Formula, Space group, Case, Theory, Remark, Result, measured
Sr4SnGeO8, "C2/m, No. 12", -, r2SCAN meta-GGA, -, static ε_r 16.5, -
BaSrSn intermetallic, "F-43m, No. 216", -, DFT-LDA, -, m_e* 1.12 m_0, -
Sn3Si2 (tin silicide), "Imm2, No. 44", -0.5% uniaxial strain along [010], DFT (PBEsol), -, volume per atom 28.2 Å³/atom, -
BeZn2CdTe4 (beryllium zinc cadmium telluride), "Pm, No. 6", -, r2SCAN meta-GGA, -, m_e* 0.14 m_0, -
VPbO2 (vanadium lead oxide), "R-3m, No. 166", -, PBEsol+SOC, -, magnetization M 0.44 μ_B/atom, -
CaY4Se7 (calcium yttrium selenide), "Cm, No. 8", -, HSE06 hybrid DFT, -, computed minimum direct band gap 2.011 eV, -
In2Ga2As3Sb, "P3m1, No. 156", +1% biaxial strain in the (0001) plane, rev-vdW-DF2, -, volume per atom 28.2 Å³/atom, -
Ca2SiTe4, I-42m, -, DFT-LDA, -, m_e* 0.58 m_0, -
ZrSnO4, I-4m2, -, rigid-ion Morse (force field), -, volume per atom 13.8 Å³/atom, -
MgTiCuZn intermetallic, "F-43m, No. 216", -, OFR2, -, computed bandgap 0.00 eV, -
beta-cristobalite-type GeO2, "I-42d, No. 122", "+3% biaxial strain in the (001) plane, other dimensions held", DD-RSH-CAM, -, computed bandgap 8.43 eV, "unstrained GeO2 (amorphous): optical gap = 5.6 eV (absorption edge, fused glass)"
CoPdGe4 (cobalt palladium germanide), "R-3m, No. 166", -3% biaxial strain in the (0001) plane, r2SCAN+rVV10, -, volume per atom 15.9 Å³/atom, -
Na3AuI2, I4/mmm, -, PET-MAD-S 1.6 (machine-learned potential), -, Hill-averaged shear modulus G_H 9.86 GPa; VRH-averaged elastic modulus E 25.10 GPa; C11 31.94 GPa; C12 15.90 GPa; C13 7.47 GPa; C33 40.42 GPa, -
Al2O3 (aluminum oxide), "R3m, No. 160", +1.5% biaxial strain in the (0001) plane, vdW-DF3-opt2, -, computed bandgap 3.79 eV, "unstrained Al2O3 (sapphire, R-3c): band gap = 9.25 eV"
2H-BaNiO3, -, +0.75% biaxial strain in the (10-10) plane, vdW-DF-C09, -, volume per atom 13.0 Å³/atom, unstrained BaNiO3 (P63/mmc): volume = 13.20 Å³/atom (diffraction)
KAgH3 (potassium silver hydride), "I4/mmm, No. 139", -, r2SCAN meta-GGA, -, formation energy from the elements -0.04 eV per atom, -
Mg2HgZn2O5 (magnesium mercury zinc oxide), "R3m, No. 160", -, r2SCAN meta-GGA, without LO-TO splitting, maximum zone-center phonon frequency (no LO-TO splitting) 620 cm-1, -
YScGaN3 (yttrium scandium gallium nitride), "P3m1, No. 156", +0.5% uniaxial strain along [1-100], r2SCAN meta-GGA, -, a 3.258 Å; cell length c 7.749 Å; density ρ 5.749 g/cc; average nearest-neighbor distance ⟨d_NN⟩ 2.246 Å; shortest center-to-vertex distance in the N coordination polyhedron 2.192 Å; longest N bond length in the first coordination shell 2.367 Å, -
TiPdZn2 intermetallic, "Pmmn, No. 59", -, MACE-MPA-0 (machine-learned potential), without LO-TO splitting, maximum zone-center phonon frequency (no LO-TO splitting) 239 cm-1, -
Na2Ga2SeTe3, C2, -, DFT (PBEsol), -, volume per atom 31.1 Å³/atom, -
YVIr2Al intermetallic, "I-4m2, No. 119", -, HSE06 hybrid DFT, -, formation energy from the elements -0.85 eV per atom, -
Na2LiI3Br6, "C2/m, No. 12", -, AM05, -, volume per atom 37.0 Å³/atom, -
ZrO2 (zirconium oxide), "P4_2/nmc, No. 137", +1% uniaxial strain along [001], HSE06 hybrid DFT, -, computed minimum direct band gap 5.836 eV, "ZrO2 (tetragonal, P42/nmc): smallest direct gap = 5.87 eV (film, nanostructure, 5 nm layers in Al2O3 nanolaminate, Al2O3 absorption subtracted, optical transmission and reflection)"
Rh4IrAl5 intermetallic, "P4/mmm, No. 123", -, revTPSS, -, DOS near E_F (about ±0.2 eV) 0.237 states/eV per atom, -